crystal; symmetry; system; method; result; measured
HfO4Si; P2; -; GGA-PBEsol; "unit-cell parameter a 5.580 Å; unit-cell parameter b 5.763 Å; c 9.344 Å; D_calc 4.548 g/cm³; mean nearest-neighbor separation 1.709 Å; lattice angle β of the conventional cell 99.56 deg"; HfO4Si (phase not stated): density = 6.97 g/cm³
ordered MoS0.25Se1.75; P3m1; -; r2SCAN+D3(BJ); hole conductivity effective mass (directional harmonic mean) 1.102 m₀; -
h-BN; -; (0001) in-plane biaxial strain of +1.2%; rev-vdW-DF2; (0001) out-of-plane strain 0.200 %; -
Si4Ta3Zr; Pmm2; at 4.5 GPa; GGA-PBEsol; electronic DOS in a window of about ±0.2 eV centered on the Fermi energy 0.418 states/eV per atom; -
ordered Sn0.2Si0.3Ge0.5; I-4m2; -; rSCAN; formation energy from the elements 0.08 eV per atom; -
ordered Ge0.5Si4.5C; Pm; +2% uniaxial deformation along [100], cell otherwise fixed; GGA-PBEsol; "mean nearest-neighbor separation 2.097 Å; minimum distance from C to its nearest neighbors 1.922 Å; longest C bond length in the first coordination shell 2.063 Å"; -
Ge2Pd3RuSi2; Pm; -; MACE-MPA-0 (machine-learned potential); volume 15.3 A^3/atom; -
NiAuSi4; P4/mmm; at 6 GPa; GGA-PBEsol; volume 14.7 A^3/atom; -
ordered Si1.5Ge0.5C; Cmc2_1; at 4 GPa; GGA-PBEsol; "unit-cell parameter a 3.010 Å; unit-cell parameter b 20.12 Å; c 5.037 Å; D_calc 3.939 g/cm³; mean nearest-neighbor separation 1.962 Å; minimum distance from C to its nearest neighbors 1.857 Å"; -
CdCl2-type NiCl2; R-3m; -4.5% biaxial strain in the (0001) plane, other dimensions held; B3LYP; magnetic moment per atom 0.67 Bohr magnetons per atom; -
CSiTi2; R-3m; -; GGA-PBE; volume 13.1 A^3/atom; -
Ta2O5; Pmmn; -1% biaxial strain in the (100) plane; GGA-PBE; volume 14.0 A^3/atom; unstrained Ta2O5 (Pmmm): volume = 12.73 Å³/atom (diffraction)